First-principles data

cinnabar mercuric telluride, -1.5% [1-100] uniaxial strain
functional: GGA-PBEsol
lattice constant a: 4.466 Å
lattice constant c: 10.22 Å
density: 9.171 g/cm³
mean distance to the nearest neighbour: 2.746 Å
shortest distance from Hg to its first shell of neighbours: 2.746 Å
longest distance from Hg to its first shell of neighbours: 3.113 Å
experimental value: unstrained HgTe (zincblende, F-43m): density 8.1 g/cm³ (300 K)

β-copper(I) aluminate, (010)-plane biaxial strain: +1%
functional: GGA-PBEsol
volume: 11.0 Å³ per atom
experimental value: unstrained CuAlO2 (R-3m): volume 10.04 Å³/atom (diffraction)

ordered Sc0.6In0.4N (C2/m, monoclinic)
functional: GGA-PBE
volume: 12.2 Å³ per atom

Br6 Ce1 La1 (P-6, hexagonal), +1% [11-20] uniaxial strain
functional: GGA-PBE
lattice constant c: 4.408 Å
density: 4.886 g/cm³
mean distance to the nearest neighbour: 3.072 Å
shortest distance from Br to its first shell of neighbours: 3.060 Å
longest distance from Br to its first shell of neighbours: 3.744 Å
mean transverse strain: -0.245 %

Ga1 In2 N3 (P3m1, trigonal)
functional: LDA
density: 6.865 g/cm³
mean distance to the nearest neighbour: 2.029 Å
lattice constant a: 3.381 Å
lattice constant c: 8.343 Å
mean distance from the N site to its 4 nearest neighbours: 2.077 Å

Al1 Ga1 N1 P1 (P3m1, trigonal)
functional: SevenNet-0 (machine-learned potential)
shear modulus (Hill average): 26.22 GPa
Young's modulus (Hill average): 69.08 GPa
elastic constant C11: 78.96 GPa
elastic constant C12: 28.87 GPa
elastic constant C13: 70.11 GPa
elastic constant C33: 179.6 GPa

BaSrCd4Sb4 (P2/m), on the lattice of BaCaCd4Sb4
functional: GGA-PBE
density of states within about 0.2 eV of the Fermi level: 0.031 states/eV per atom

strontium magnesium molybdate (Sr2MgMoO6) (Fm-3m, cubic), P = 7.5 GPa
functional: GGA-PBE
lattice constant a: 7.837 Å
density: 5.403 g/cm³
mean distance to the nearest neighbour: 2.091 Å
mean distance from the Mg site to its 6 nearest neighbours: 2.010 Å

In2 Ni3 Sb2 (C2/m, monoclinic), (001)-plane biaxial strain: +1.5%
functional: r²SCAN
density of states within about 0.2 eV of the Fermi level: 0.362 states/eV per atom
energy relative to the unstrained cell: 3.272 meV/atom
mean in-plane stress, positive in tension: 2.115 GPa

Ba3 O9 Ti2 Zr1 (P4mm, tetragonal), (001)-plane biaxial strain: +2.25%, cell clamped out of plane
functional: GGA-PBEsol
energy relative to the unstrained cell: 15.08 meV/atom
mean in-plane stress, positive in tension: 8.038 GPa

Cr1 Fe2 O8 Pb3 (P21, monoclinic)
functional: PBE+U
volume: 13.8 Å³ per atom

Ga3 Li1 (Pm-3m, cubic), lattice fixed to that of LiAl3
functional: PBEsol+D3(BJ)
calculated band gap: 0.00 eV

La2 Lu1 O6 Y1 (Pm, monoclinic)
functional: LDA
remark: doubtful
hole mass (harmonic mean over directions): 4.308 m_e

Mn2Fe2CoNi3 (P4mm), -1.5% biaxial strain in the (001) plane
functional: GGA-PBEsol
strain normal to the (001) plane: 1.571 %

lithium tantalate (LiTaO3) (Cmcm, orthorhombic), (100)-plane biaxial strain: -2%
functional: PET-OMAD-S (machine-learned potential)
remark: without LO-TO splitting
highest zone-center phonon frequency: 899 cm⁻¹

Fe3O4 (Fd-3m), +1.6% biaxial strain in the (110) plane, other dimensions held
functional: GGA-PBEsol
remark: not the ground state
density of states within about 0.4 eV of the Fermi level: 0.904 states/eV per atom
spin polarisation near the Fermi level: -93.39 %
largest spin moment on one atom: 3.393 μB
energy relative to the unstrained cell: 6.993 meV/atom
mean in-plane stress, positive in tension: 7.514 GPa
experimental value: unstrained Fe3O4 (Fd-3m): ordered moment 3.6 μB (single crystal, for Fe, 298 K, B (octahedral) site, possibly 1.2% Ti, room temperature uncertain)